Simulation summary

Within DFT-LDA, trigonal Pt2HgTe3 (space group P-3m1) is found to have a N(E) within ~0.4 eV of EF of 0.237 states/eV per atom.
Within r2SCAN meta-GGA, VC (space group P-6m2) (+2% biaxial strain in the (0001) plane) is found to have a N(E) within ~0.2 eV of EF of 0.359 states/eV per atom, a mean Fermi speed of 3.563 10⁵ m/s, a spin polarisation of the electronic states near the Fermi level of 15.23 %, a highest spin magnetic moment among all atomic sites of 0.811 μB, a strain energy of 13.29 meV per atom and a mean in-plane stress σ∥ (positive = tensile) of 11.04 GPa.
rhombohedral ordered NiGe0.25Si0.75 (space group R3) (-1.5% biaxial strain in the (10-10) plane) was studied in GGA-PBE, where its N(E) within ~0.2 eV of EF equals 0.353 states/eV per atom, its strain energy equals 3.887 meV per atom and its mean in-plane stress σ∥ (positive = tensile) equals -3.328 GPa.
Within MACE-MPA-0+D3(BJ) (machine-learned potential), YSc2Al2N5 (space group R3m) (+0.75% biaxial strain in the (10-10) plane) is found to have an average volume per atom of 10.8 Å³/atom.
orthorhombic ordered Si0.1Ge0.9 (space group Imm2) was studied in GFN1-xTB (tight binding), where its bulk modulus B0 equals 69 GPa.
In3PAs2 (space group Pmm2) was studied in r2SCAN meta-GGA, where its hole effective mass (harmonic mean over directions) equals 0.077 m_0.
Within GW (G₀W₀@PBE), TiO2 (space group P42/nmc) (on the lattice of HfO2) is found to have a calculated VBM–CBM gap of 2.92 eV. As measured, unstrained TiO2 (anatase, I41/amd) has a band gap of 3.2 eV.
Within GGA-PBEsol, rhombohedral ScCu3S3 (space group R-3) is found to have an average volume per atom of 15.7 Å³/atom.